DFT results

Ba4Ir4Ga2SiGe (space group I4mm) by HSE06 hybrid DFT -> E_form -0.7 eV per atom
Sr3Ga3Si2SbO14 (space group P321) by SevenNet-0 (machine-learned potential) -> E_form -2.5 eV per atom
WCo2Ni (space group P4/mmm) by SevenNet-0 (machine-learned potential) -> E_form -0.1 eV per atom
PtMoS4 (space group C2/m) by DFT-LDA (remark: doubtful: it includes the strain energy of another functional's geometry) -> E_form -0.5 eV per atom
Cu2B2S2TeSe (space group C2) by AM05 (remark: doubtful: it includes the strain energy of another functional's geometry) -> E_form -0.1 eV per atom
SrCuSe2 (space group Cmcm) by HSE06 hybrid DFT (remark: doubtful: it includes the strain energy of another functional's geometry) -> E_form -1.2 eV per atom
Ir2Pt3 (space group R-3m) by SCAN (remark: doubtful: it includes the strain energy of another functional's geometry) -> E_form 0.0 eV per atom
Rb3K2AuSb2 (space group R-3m) by HSE06 hybrid DFT -> E_form -0.5 eV per atom
Cs2YScO4 (space group P-3m1) by HSE06 hybrid DFT -> E_form -2.7 eV per atom
Zr4Ag3Pd5Sn4 (space group P-43m) by DFT (PBEsol) -> E_form -0.5 eV per atom
Pb2TiSiO6 (space group P4/mmm) by MACE-MPA-0 (machine-learned potential) -> E_form -2.2 eV per atom
NiRhF6 (space group P-31c) by DFT (PBEsol) -> E_form -1.6 eV per atom
Mg2AsN3 (space group Cmc21) by HSE06 hybrid DFT (remark: doubtful: two programs disagree under PBEsol) -> E_form -0.6 eV per atom
CdZn4O5 (space group I4/mmm) by MACE-MPA-0 (machine-learned potential) -> E_form -1.3 eV per atom
MgLaAgGa2 (space group I-4m2) by PET-MAD-S 1.6 (machine-learned potential) -> E_form -0.5 eV per atom
Li2YbErF8 (space group I-4) by SevenNet-0 (machine-learned potential) -> E_form -3.4 eV per atom
ZrIr2Au (space group P4/mmm) by DFT (PBEsol) -> E_form -0.6 eV per atom
CoNi4Fe3 (space group I4/mmm) by DFT (PBEsol) (remark: doubtful) -> E_form -0.1 eV per atom
NbSn3Se8 (space group P-3m1) by HSE06 hybrid DFT (remark: doubtful: it includes the strain energy of another functional's geometry) -> E_form -0.5 eV per atom
americium(II) bromide (AmBr2) (space group P21/c) by DFT (PBEsol) -> E_form -1.9 eV per atom
La2ScAlO6 (space group I4/m) by r2SCAN meta-GGA -> E_form -3.8 eV per atom
SnZrTi2O8 (space group P422) by r2SCAN meta-GGA -> E_form -3.0 eV per atom
C4H8N2O4 (space group C2/m) by r2SCAN meta-GGA (remark: doubtful: it includes the strain energy of another functional's geometry) -> E_form -0.6 eV per atom
Pb4SSe3 (space group Cmmm) by HSE06 hybrid DFT -> E_form -0.6 eV per atom
cerium fluorosulfide (CeSF) (space group P63/mmc) by SevenNet-l3i5 (machine-learned potential) -> E_form -2.9 eV per atom
Y3TaO7 (space group Cmcm) by revTPSS (remark: doubtful: it includes the strain energy of another functional's geometry) -> E_form -3.4 eV per atom
Pd2AlSi (space group P21/c) by r2SCAN meta-GGA -> E_form -0.7 eV per atom
Sc3CP (space group Cmcm) by PET-OMAD-S (machine-learned potential) -> E_form -1.0 eV per atom
SrPS4 (space group P-1) by WC -> E_form -1.0 eV per atom
L12 TiPd3 by mBEEF -> E_form -0.7 eV per atom [experiment: TiPd3 (P63/mmc): formation enthalpy -260 kJ/mol]
cubic ZrCuF6 by SevenNet-l3i5 (machine-learned potential) -> E_form -2.9 eV per atom
MnNi2 (space group Pnma) by DFT (PBEsol) -> E_form -0.1 eV per atom